Calculated properties

## Pd3W(100) surface (I4/mmm, #139), film thickness 7.7 Å
r2SCAN results
surface energy: 2.23 J/m²

## HgTe (F-43m), Rh substituting for Hg, 1 in 16
optB88-vdW results
calculated gap between filled and empty levels: 0.000 eV

## RbSO4F (P-1), N substituting for O (site 4 of 4), 1 in 16
PBEsol results
substitution energy: 2.10 eV

## LaGe2NbO8 (I-4, #82), neutral vacancy on the germanium sublattice (VGe) (site 2 of 2), simulation box of 60 atoms
HSE06 results
calculated gap between filled and empty levels: 2.231 eV
net spin moment of the cell: 4 μB
largest spin moment on one atom: 0.541 μB

## Al2Ti6N (P-3m1, #164), germanium on the aluminum site (GeAl), 1 of 6 replaced
HSE06 results
remark: doubtful: the cells may differ in a second way, such as a distortion that only some of them made, so their differences needn't come from the stated change
density of states within about 0.4 eV of the Fermi level: 0.582 states/eV per atom

## Zn4Mg4S5Se3 (P3m1, #156), copper on the zinc site (CuZn) (site 4 of 4), 1 of 12 replaced
r2SCAN results
lattice constant a: 3.964 Å
lattice constant c: 26.12 Å
mean distance from the doped site to its 4 nearest neighbours: 2.374 Å
change in volume per atom: -0.449 %

## Ti4AgAl5 (P4/mmm), (110) surface, 4.0 Å film
r2SCAN results
mean distance to the nearest neighbour: 2.677 Å
distance between the film's outermost nuclei: 2.821 Å
shortest distance between two atoms: 2.628 Å

## IrNi3Mo2Hg2 (I4mm, #107)
optB88-vdW results
remark: doubtful: it includes the strain energy of another functional's geometry
energy of formation: 0.10 eV per atom

## GaBiO4 (Cmmm)
r2SCAN results
energy of formation: -1.38 eV per atom

## γ′-GaSe (R-3m)
SCAN+rVV10 results
volume: 24.8 Å³ per atom
experiment: GaSe (P63/mmc): volume = 24.24 Å³/atom (diffraction)

## La2AsTe(11-20) surface (R-3m, #166), film thickness 11.0 Å
r2SCAN results
surface energy: 0.99 J/m²

## Ta8Nb3 (C2/m), (110) surface, 8.9 Å film
HISS results
work function: 4.16 eV

## Al2Ga3BAs6 (P1, #1), cadmium on the aluminum site (CdAl) (site 1 of 2), 1 of 4 replaced
PET-MAD-S 1.6+D3(BJ) (machine-learned potential) results
substitution energy: 1.51 eV

## SnGe7C2 (I-4m2), (100) surface, 5.6 Å film
HISS results
remark: doubtful: it includes the strain energy of another functional's geometry
surface energy: 1.04 J/m²

## Ba2GeNAs (P21/m), (010) surface, 10.4 Å film
PBEsol results
electron affinity: 2.76 eV

## RhRuMgSi (F-43m, #216)
SevenNet-l3i5 (machine-learned potential) results
lowest optical phonon at the zone centre (negative if imaginary): 176.6 cm⁻¹